First-principles data

r2SCAN + spin-orbit coupling predicts that CoIn2Sn intermetallic in Cmcm has a Sn orbital magnetic moment (spin quantization axis along b) of 0.003 Bohr magnetons and an orbital moment μL of Sn for spins parallel to the a axis of -0.001 Bohr magnetons. HSE06 + spin-orbit coupling predicts that holes in KH4F5 in I41/a (remark: The holes are so heavy that they may hop rather than move in bands, which the calculation assumes) has a Seebeck coefficient at 900 K and a carrier concentration of 1e+18 cm⁻³ of 994 uV/K, a Seebeck coefficient at 900 K and a carrier concentration of 1e+19 cm⁻³ of 796 uV/K, a Seebeck coefficient at 900 K and a carrier concentration of 1e+20 cm⁻³ of 597 uV/K and a Seebeck coefficient at 900 K and a carrier concentration of 1e+21 cm⁻³ of 399 uV/K. HSE06 + spin-orbit coupling gives mobile electrons in BiSb3Te6 in Cm a largest ratio of power factor to scattering time at 300 K with a thermopower of at least 100 μV/K in magnitude of 5.7 ×10¹⁰ W/(m K² s) and a largest ratio of power factor to scattering time at 900 K with a thermopower of at least 100 μV/K in magnitude of 18 ×10¹⁰ W/(m K² s). r2SCAN gives Sr4Ir2Ga3 intermetallic in C2/m a Vzz at the Ir nucleus of -17.6 ×10²¹ V/m², an electric field gradient asymmetry η at the iridium nucleus of 0.98, an absolute value of the nuclear quadrupole coupling constant of iridium of 347 MHz and a highest-frequency Ir NQR line of 200 MHz. r2SCAN+U predicts that lanthanum manganese oxide in C2/c has an electric field gradient asymmetry η at the lanthanum nucleus of 0.68, an absolute value of the nuclear quadrupole coupling constant of lanthanum of 51.7 MHz and an electric field gradient asymmetry η at the manganese nucleus of 0.99. r2SCAN+rVV10 predicts that ordered Mg0.5Hg0.5Se in Pna21 has a Vzz at the Hg nucleus of 0.98 ×10²¹ V/m² and an electric field gradient asymmetry η at the mercury nucleus of 0.67. r2SCAN predicts that Hf3Fe4P4 (hafnium iron phosphide) in Immm has a Curie point Tc of 285 K, a TMF of 670 K, a Weiss constant θ of 670 K and a total magnon bandwidth W_mag of 304 meV. r2SCAN + spin-orbit coupling predicts that Co2GaGe in P4/mmm has a magnetic anisotropy constant K of 0.018 MJ/m³ and a magnetic anisotropy energy (MAE) of 0.0026 meV per magnetic atom. PBEsol predicts that YTiGe (yttrium titanium germanide) in I4/mmm has a minority-spin electron-phonon coupling constant λ of 0.59 and a minority-spin transport electron-phonon coupling constant of 0.68. r2SCAN gives Zr2Co2Al intermetallic in Cmmm a Weiss constant θ of 66 K and a min. magnon speed of 73 km s⁻¹. r2SCAN gives wolframite-type iron orthovanadate in P2/c a Néel temperature of 130 K, a TMF of 161 K, a Weiss constant θ of -173 K, a total magnon bandwidth W_mag of 23 meV, a fastest spin-wave speed of 12 km s⁻¹ and a min. magnon speed of 5.4 km s⁻¹. As measured, FeVO4 (P-1) has a Néel temperature of 22 K (Mössbauer). r2SCAN gives Cu4CoGe2S7 in C2 a Cu RMS displacement per axis at 0 K of 0.051 Å, a Co RMS displacement per axis at 0 K of 0.046 Å, a Ge RMS displacement per axis at 0 K of 0.041 Å and a S RMS displacement per axis at 0 K of 0.049 Å. GW (G0W0@r2SCAN) gives lanthanum oxide iodide in P4/nmm a computed direct gap Eg^dir of 5.56 eV, a computed band-gap energy (incl. SOC) of 5.24 eV and a computed direct band gap with SOC of 5.24 eV. In experiments on it, the optical gap is 4.82 eV (powder, diffuse reflectance edge). r2SCAN + spin-orbit coupling predicts that VNi6Rh2 in C2/m has a magnetic anisotropy constant K of 0.38 MJ/m³, a magnetic anisotropy energy (MAE) of 0.027 meV per magnetic atom, a μ₀H_a of 2.2 T, a hardness parameter κ of 1.61 and a theoretical maximum energy product of 37 kJ/m³. r2SCAN with HSE06 band edges gives a F_O center in La3CuO2S3 in Pnma (4c position, (x, y, z) = (0.43, 0.25, 0.49), growth chemical potentials minimizing the defect's E_form) (remark: further charges may be stable) a formation energy with the Fermi level at midgap of 0.15 eV. r2SCAN + spin-orbit coupling gives β-GaS in P63/mmc an intrinsic σ/τ along the a axis at 900 K of 6.9e-05 ×10¹⁸ per Ω m s. r2SCAN predicts that chromium phosphorus tetrasulfide in C2/m has a min. magnon speed of 0.44 km s⁻¹. r2SCAN predicts that CaAuGa3 intermetallic in I4mm has an absolute value of the nuclear quadrupole coupling constant of gold of 233 MHz and a highest-frequency Au NQR line of 117 MHz. r2SCAN+rVV10 shifted to the HSE06 gap predicts that C14H12FNO2 in Pc has a limiting efficiency of a 0.5-micrometre-thick solar cell based on the direct absorption spectrum of 0.6 %. r2SCAN+rVV10 with HSE06 band edges gives a bilayer with cadmium iodide on top of lead iodide (remark: this method failed a lab check: barrier for holes) a valence band step from the top layer to the bottom layer of -0.110 eV. HSE06 + spin-orbit coupling gives In0.25Ga0.75P0.4375Sb0.5625/InP on InP(001) (remark: the electron barrier from the first layer into the second and hole barrier from the first layer into the second missed their lab checks) a conduction band step from the first layer to the second layer of -0.309 eV. r2SCAN + spin-orbit coupling gives ZrTi4Co5 in P4/mmm an orbital magnetic moment of zirconium with spins along c of -0.005 Bohr magnetons and an orbital moment μL of Zr for spins parallel to the a axis of -0.004 Bohr magnetons. HSE06 predicts that a V_N center in Ca3HfZr2N6 (calcium hafnium zirconium nitride) in C2/m (4i site at (0.17, 0, 0.06)) (remark: further charges may be stable) has a charge-state transition level (+3/+2) referenced to the VBM of 0.30 eV and a charge-state transition level (+3/+2) under the CBM of 1.11 eV. r2SCAN predicts that CeSnOS2 in P4/nmm has a Sn 5p electron count per atom (filled states) of 1.4, a normalized first moment of the occupied Sn 5p projected density of states about EF of -3.82 eV, an O 2p electron count per atom (filled states) of 4.6, a normalized first moment of the occupied O 2p projected density of states about EF of -4.20 eV, a S 3p electron count per atom (filled states) of 4.6 and a normalized first moment of the occupied S 3p projected density of states about EF of -3.09 eV. revTPSS predicts that LaRu4Sb12 (lanthanum ruthenium antimonide) in Im-3 has an average volume per atom of 23 Å³/atom. r2SCAN + spin-orbit coupling gives FeNi12Al3 intermetallic in P4/mmm an orbital magnetic moment of iron with spins along c of 0.050 Bohr magnetons and an orbital moment μL of Fe for spins parallel to the a axis of 0.047 Bohr magnetons. HSE06 + spin-orbit coupling gives BiGaS3 (bismuth gallium sulfide) in Ama2 an intrinsic σ/τ at 900 K of 3.7e-05 ×10¹⁸ per Ω m s. r2SCAN predicts that RuZnSn intermetallic in I4/mmm (remark: elastically unstable) has an elastic constant C11 of 140 GPa and an elastic constant C12 of 169 GPa. r2SCAN predicts that SrIr4B4 (strontium iridium boride) in P42/n has an absolute value of the nuclear quadrupole coupling constant of iridium of 219 MHz and a highest-frequency Ir NQR line of 122 MHz. r2SCAN + spin-orbit coupling gives Sc2TiCo3 intermetallic in Cmmm an orbital magnetic moment of scandium with spins along c of -0.009 Bohr magnetons, an orbital magnetic moment of titanium with spins along c of -0.016 Bohr magnetons, an orbital moment μL of Sc for spins parallel to the a axis of -0.009 Bohr magnetons and an orbital moment μL of Ti for spins parallel to the a axis of -0.016 Bohr magnetons. r2SCAN with HSE06 band edges predicts that a Hf_Ti center in tetragonal perovskite barium metatitanate (optimal growth conditions for forming the defect) (remark: By its imaginary polar vibration the perfect crystal would distort at 0 K, and these numbers are for the undistorted form) has a formation energy with the Fermi level at midgap of 0.18 eV. r2SCAN+rVV10 with HSE06 band edges gives a Mn_Sb center in diantimony trisulfide in C2/m (Wyckoff position 4i (0.13, 0, 0.49), at the chemical potential limit that most favours the defect) (remark: further charges may be stable) a formation energy at the VBM for charge state +4 of 1.25 eV, a formation energy at the VBM for charge state +1 of 0.67 eV and a formation energy at the VBM for charge state 0 of 0.90 eV.